Calculated properties

ordered GaSe0.25S0.75 in Cm by r²SCAN+D3(BJ) (remark: without LO-TO splitting) -> highest phonon wavenumber at q = 0 (without LO–TO splitting) 363 cm⁻¹
ordered AlSb0.6As0.4 in Cm, biaxially strained by +1.5% in the (001) plane by DFT (PBEsol) (remark: without LO-TO splitting) -> highest phonon wavenumber at q = 0 (without LO–TO splitting) 336 cm⁻¹
K3Cs5S2Se2 in Cm, uniaxial [100] strain of +1.2% by DFT (PBEsol) (remark: without LO-TO splitting) -> highest phonon wavenumber at q = 0 (without LO–TO splitting) 173 cm⁻¹
Pb3CdS4 (lead cadmium sulfide) in C2/m by DFT (PBEsol) (remark: without LO-TO splitting) -> highest phonon wavenumber at q = 0 (without LO–TO splitting) 246 cm⁻¹
ordered ScTe0.5S0.5 in P63/mmc by DFT-LDA (remark: without LO-TO splitting) -> highest phonon wavenumber at q = 0 (without LO–TO splitting) 371 cm⁻¹
ZrTi2InC in P4/mmm by hybrid DFT (HSE06) (remark: without LO-TO splitting) -> highest phonon wavenumber at q = 0 (without LO–TO splitting) 633 cm⁻¹
cubic Laves phase Cr2Ti, under +2.25% shear between [001] and [110] by HSE12 (remark: without LO-TO splitting) -> highest phonon wavenumber at q = 0 (without LO–TO splitting) 410 cm⁻¹
Cs3TlF4 (cesium thallium fluoride) in R3m by PBEsol+D3(BJ) (remark: without LO-TO splitting) -> highest phonon wavenumber at q = 0 (without LO–TO splitting) 212 cm⁻¹
LiMg2GaS4 (lithium magnesium gallium sulfide) in I-42m by r²SCAN+D4 (remark: without LO-TO splitting) -> highest phonon wavenumber at q = 0 (without LO–TO splitting) 363 cm⁻¹
1T-palladium diselenide, at 2 GPa by vdW-DF-C09 (remark: without LO-TO splitting) -> highest phonon wavenumber at q = 0 (without LO–TO splitting) 232 cm⁻¹; vs lab value: PdSe2 (orthorhombic puckered pentagonal layered, Pbca) at ambient pressure: highest zone-centre phonon 271.5 cm⁻¹ (300 K, Raman)
Sc3Tl2InSe6 (scandium thallium indium selenide) in C2/m by DFT (r2SCAN) (remark: without LO-TO splitting) -> highest phonon wavenumber at q = 0 (without LO–TO splitting) 267 cm⁻¹
NiAs-type scandium monotelluride, biaxially strained by +1% in the (11-20) plane by DFT (PBEsol) (remark: without LO-TO splitting) -> highest phonon wavenumber at q = 0 (without LO–TO splitting) 224 cm⁻¹
BaPdCdGa in R3m by DFT (PBEsol) (remark: without LO-TO splitting) -> highest phonon wavenumber at q = 0 (without LO–TO splitting) 173 cm⁻¹
Cd2ZnC3N6 in C2/m, biaxially strained by +2% in the (010) plane by DFT (r2SCAN) (remark: without LO-TO splitting) -> highest phonon wavenumber at q = 0 (without LO–TO splitting) 2027 cm⁻¹
Ag3BiSe4 (silver bismuth selenide) in C2/m by hybrid DFT (HSE06) (remark: without LO-TO splitting) -> highest phonon wavenumber at q = 0 (without LO–TO splitting) 204 cm⁻¹
AlZnPSe in R3m by DFT (PBEsol) (remark: without LO-TO splitting) -> highest phonon wavenumber at q = 0 (without LO–TO splitting) 434 cm⁻¹
ordered GaP0.2As0.8 in R3m by DFT (PBEsol) (remark: without LO-TO splitting) -> highest phonon wavenumber at q = 0 (without LO–TO splitting) 358 cm⁻¹
SrGa3Al4 in P4/mmm by DFT (PBEsol) (remark: without LO-TO splitting) -> highest phonon wavenumber at q = 0 (without LO–TO splitting) 319 cm⁻¹
Cu4TiTe4 (copper titanium telluride) in I-42m, at 4 GPa by DFT (PBEsol) (remark: without LO-TO splitting) -> highest phonon wavenumber at q = 0 (without LO–TO splitting) 299 cm⁻¹
L12 Co3Cr in Pm-3m by DFT (PBEsol) (remark: without LO-TO splitting) -> highest phonon wavenumber at q = 0 (without LO–TO splitting) 263 cm⁻¹
lutetium titanate (Lu2Ti2O7) in C2/m, uniaxial [001] strain of -1.5% by DFT (PBEsol) (remark: without LO-TO splitting) -> highest phonon wavenumber at q = 0 (without LO–TO splitting) 847 cm⁻¹
LaTi2TaO8 (lanthanum titanium tantalum oxide) in I-4m2 by PET-OMat-S+D3(BJ) (machine-learned potential) (remark: without LO-TO splitting) -> highest phonon wavenumber at q = 0 (without LO–TO splitting) 858 cm⁻¹
In3ZnPTe4 in P1 by DFT (PBEsol) (remark: without LO-TO splitting) -> highest phonon wavenumber at q = 0 (without LO–TO splitting) 319 cm⁻¹
VS2IBr in P-1 by rVV10 (remark: without LO-TO splitting) -> highest phonon wavenumber at q = 0 (without LO–TO splitting) 568 cm⁻¹